YAg (Pm-3m) by r2SCANh -> volume 23.9 Å³/atom [expt.: volume 23.52 Å³/atom (diffraction)]
La3Se4 (I-43d) by vdW-DF-cx -> volume 25.9 Å³/atom [expt.: volume 26.45 Å³/atom (diffraction)]
hexagonal erbium disilicide by r2SCAN+D4 -> volume 18.3 Å³/atom
L12 LaPd3 (Pm-3m) by B3LYP -> volume 19.8 Å³/atom [expt.: volume 18.85 Å³/atom (diffraction)]